DFT results

With PBE, we obtain for a sheet of ScBiSe2Te (remark: doubtful) an electron affinity of 4.1 eV.
Calculations on AgMnBO3 (C2/c) with PBE+U yield a largest spin moment on one atom of 4.610 μB.
With r2SCAN, we obtain for orthorhombic AlY2Si2 (Immm) (+1.5% biaxial strain in the (001) plane) a volume of 21 Å³ per atom. In experiments on unstrained AlY2Si2 (Immm), the volume is 20.17 Å³/atom (diffraction).
With PBEsol, we obtain for trigonal AlTaTiC (P-3m1) (P-3m1 order with 17% unlike pairs) a formation energy of -0.7 eV per atom.
Calculations on tetragonal CoTiSr2O6 (P4/mmm) with PBEsol (remark: doubtful: the k-mesh, or the interpolation on it, may be too coarse) yield a largest spin moment on one atom of 1.187 μB.
With rev-vdW-DF2, we obtain for PbGeO2 (Cm) (at 4 GPa) a longest distance from Ge to its first shell of neighbours of 1.978 Å and a change in volume of -10.14 %.
Calculations on orthorhombic SnZnEu (Immm) with PBEsol yield a calculated band gap of 0.0 eV.
Calculations on AlGaN2 (Pmc21) with PBEsol yield a hole mass (harmonic mean over directions) of 0.603 m_e.
Calculations on rhombohedral YInO3 (yttrium indium oxide) (R32) with PBEsol yield a shear modulus (Hill average) of 59.53 GPa, a Young's modulus (Hill average) of 158.5 GPa, an elastic constant C11 of 261.1 GPa, an elastic constant C12 of 137.6 GPa and an elastic constant C13 of 110.6 GPa.
With PBE, we obtain for C14 HfFe2 (P63/mmc) a lattice constant a of 4.939 Å, a lattice constant c of 8.021 Å, a density of 11.37 g/cm³, a mean distance to the nearest neighbour of 2.592 Å, a shortest distance from Fe to its first shell of neighbours of 2.446 Å and a longest distance from Fe to its first shell of neighbours of 2.493 Å. Experiment gives it a = 4.978, c = 8.137 Å (MgZn2 type (C14)).
Calculations on hexagonal ZrSiC2 (P6_3mc) with PET-MAD-S 1.6 (machine-learned potential) yield a lowest optical phonon at the zone centre (negative if imaginary) of 82.38 cm⁻¹.
Calculations on rhombohedral BiSb (bismuth antimonide) (R3m) with PET-OMAD-S (machine-learned potential) yield a bulk modulus of 40 GPa.
With MACE-MPA-0 (machine-learned potential), we obtain for rhombohedral InGaZnO4 (IGZO) (R3m) (-4.5% uniaxial strain along [0001], other dimensions held) an energy relative to the unstrained cell of 19.10 meV/atom and a uniaxial stress, positive in tension of -11.47 GPa.
Calculations on hexagonal PtO2 (platinum(IV) oxide) (P6_3mc) with PET-OMat-S+D3(BJ) (machine-learned potential) yield a volume of 12 Å³ per atom.
Calculations on L12 InAg3 (+3% uniaxial strain along [001]) with r2SCAN (remark: doubtful: the k-mesh, or the interpolation on it, may be too coarse) yield a lowest optical phonon at the zone centre (negative if imaginary) of 82.50 cm⁻¹.
Calculations on PtPdNi2Si4 (Pm) with r2SCAN yield a density of states within about 0.2 eV of the Fermi level of 0.314 states/eV per atom.
Calculations on ZrTiV2O8 (C222) (-0.5% uniaxial strain along [100]) with r2SCAN yield a magnetic moment of 0.2 μB per atom.
With HSE06@PBE, we obtain for rock-salt BaTe (Fm-3m) a calculated smallest direct gap of 2.718 eV.
With PET-MAD-S 1.6+D3(BJ) (machine-learned potential), we obtain for MgZnSi2N4 (Pc) (+2% biaxial strain in the (001) plane) an energy relative to the unstrained cell of 8.868 meV/atom and a mean in-plane stress, positive in tension of 6.882 GPa.
With PET-OMat-S (machine-learned potential), we obtain for CaCu5-type lanthanum pentanickel (P6/mmm) (+0.8% biaxial strain in the (0001) plane) a volume of 14 Å³ per atom. In experiments on unstrained LaNi5 (P6/mmm), the volume is 14.46 Å³/atom (diffraction).
Calculations on rhombohedral ZnCdO2 (R3m) with PBE yield a volume of 15 Å³ per atom.
Calculations on half-Heusler LiZnAs (F-43m) with vdW-DF-C09 yield a Poisson's ratio (Hill average) of 0.232, a longitudinal speed of sound in a polycrystal of 5.107 km/s, a transverse speed of sound in a polycrystal of 3.018 km/s and an elastic Debye temperature of 383.9 K.
With PBE, we obtain for InAlGa2Sb4 (Cm) a density of 5.041 g/cm³, a mean distance to the nearest neighbour of 2.714 Å, a lattice constant a of 16.60 Å, a lattice constant b of 4.457 Å, a lattice constant c of 7.727 Å and a β of the conventional cell of 117.7 °.
With PBEsol, we obtain for hexagonal V3Ga3N8 (P-6) (-1.5% uniaxial strain along [0001]) a volume of 13 Å³ per atom.